Computed values

According to PBE+U, CaHf2O6Sr in Cmmm has a volume of 13.7 Å³/atom. At the PBE level, Ge4Ni3Pd in Pm shows a volume of 14.5 Å³/atom. Experiment gives TlI (Pm-3m) a volume of 36.99 Å³/atom (diffraction). According to LDA, CsCl-type TlI in Pm-3m has a volume of 34.3 Å³/atom. At the EAM (force field) level, CoCu2NiTi4 in P4mm (+1.2% biaxial strain in the (110) plane) shows a volume of 14.8 Å³/atom. At the MACE-MPA-0 (machine-learned potential) level, wurtzite AlP (at 3 GPa) shows a volume of 20.2 Å³/atom. According to PBEsol, GeNi2Si in Pmc21 has a volume of 12.5 Å³/atom. At the optB88-vdW level, AsGaInSb in P3m1 shows a volume of 30.4 Å³/atom. When unstrained NbRh (Pmma) is measured, the volume is 15.25 Å³/atom (diffraction). According to PBEsol, NbRh in Pmma (-2% uniaxial strain along [010]) has a volume of 15.2 Å³/atom. According to PET-MAD-S 1.6 (machine-learned potential), O8Ti3Zr in P-4m2 (+1.5% uniaxial strain along [001]) has a volume of 12.2 Å³/atom. According to PBE, GeSiO4 in Pnc2 has a volume of 8.8 Å³/atom. At the PBEsol level, HfSi4Ta2V in Pmm2 shows a volume of 15.5 Å³/atom. In experiments on unstrained Ba2CaWO6 (I4/m), the volume is 14.76 Å³/atom (diffraction). At the PBEsol level, Ba2CaWO6 in I4/m (-3% biaxial strain in the (110) plane) shows a volume of 14.1 Å³/atom.